Formula, Symmetry, System, observed, Functional, Remark, Result
Ba₂Cu₂HfS₅, No. 12, "neutral point defect V_{S}, S-rich", -, DFT (r2SCAN), -, ΔEf 3.49 eV
TlGaO2, R32, -, -, DFT (r2SCAN), -, electronic dielectric permittivity εel (r2SCAN meta-GGA) 5.20
(010) CrO₂₅Si₁₁ surface, No. 1, no spin, -, DFT (r2SCAN), may be polar, surface energy σ 1.41 J/m2
B₆Co₁₄Fe₃Ni₆, No. 166, -, -, DFT (r2SCAN), -, density 8.35 g/cm3; E_compound − E_competing phases 43 meV per atom; cohesion energy 5.16 eV per atom; DOS(EF) 0.60 per eV per atom
4H-ZnS, P63mc, Li on Zn's site, -, "the study of a defect (r2SCAN, against HSE06's band edges, with one trapped carrier's self-interaction removed)", -, dopant formation energy ΔEf at EF = E_VBM + Eg/2 -0.17 eV
(331) OsRe₇ surface, No. 225, -, -, DFT (r2SCAN), -, surface energy σ 3.23 J/m2
CuSb₂Tm₆, No. 189, -, -, DFT (r2SCAN), 4f moments left out, largest atom-resolved magnetic moment 0.31 μB; μ0M 0.22 T; magnitude of the spin polarization at the Fermi level 16 %; energy advantage of parallel spin alignment over the best alternative arrangement 5 meV per magnetic atom
Sr2MgCrO6, Fm-3m, -, -, r2SCAN+U, -, magnetization M 0.00 μB/atom
AsH₄Si₂, No. 148, -, -, r2SCANh, -, magnetization M 0.00 μB/atom
(101̄1) BaLi₂P₂Sr surface, No. 164, -, -, DFT (r2SCAN), -, surface energy σ 0.65 J/m2
galena (lead sulphide), No. 225, -, formation enthalpy = -100.4 kJ/mol (298 K), r2SCAN+rVV10, -, heat of formation -0.67 eV per atom
Ba₂Ge₄Pd₅, No. 64, -, -, DFT (r2SCAN), -, modulus of rigidity 33 GPa; elastic modulus (E) 87 GPa
Rb2Ge2SiO7, P21, -, -, hybrid DFT (HSE06), -, computed Eg 4.95 eV
Hf₁₃Mo₃N₁₆, No. 65, -, -, DFT (r2SCAN), -, magnetization M 0.00 μB/atom
Co3Ni2Pt4, C2/m, -, -, DFT (r2SCAN), -, density 15.15 g/cm3; cohesion energy 5.20 eV per atom; DOS(EF) 0.846 per eV per atom
LiGaO₂ (lithium gallium oxide), No. 62, -, "LiGaO2 (orthorhombic, Pna21): band gap = 5.6 eV", hybrid DFT (HSE06), -, computed Eg 4.97 eV
Cd₂Cs₂STe₂, No. 12, -, -, r2SCAN+rVV10, -, density 5.01 g/cm3; E_compound − E_competing phases 8 meV per atom; cohesion energy 2.76 eV per atom
Cu3Nb7O19, P63/m, pH: 7, -, "a Pourbaix diagram (r2SCAN+U, with tabulated energies of ions and oxides)", -, "Pourbaix decomposition energy at pH 7 and 1.23 V 0.09 eV per atom; fraction of non-O, non-H atoms dissolved or released as gas at pH 7 and 1.23 V 0.00 %; V(O-containing solid products)/V(parent) at pH 7, E = 1.23 V 1.0"
Al4Si3O12, I222, -, -, r2SCANh, -, computed Eg 7.05 eV
C₃Hf₂N₃TaZr₃, No. 10, -, -, DFT (PBEsol), -, modulus of rigidity 190 GPa; elastic modulus (E) 463 GPa
YSiTe3, P-1, -, -, DD-RSH-CAM with spin-orbit coupling, -, offset of the lowest direct gap above the band gap calculated with DD-RSH-CAM 0.55 eV
F₅Mo₂NaO₄, No. 5, -, -, HSE06+D3, -, heat of formation -2.24 eV per atom
I₄In₄MgSn₂Te₅, No. 156, -, -, DFT (r2SCAN), -, modulus of rigidity 8 GPa; elastic modulus (E) 21 GPa
BeGeP2, Pna21, (010) surface, -, DFT (r2SCAN), -, surface energy σ 0.97 J/m2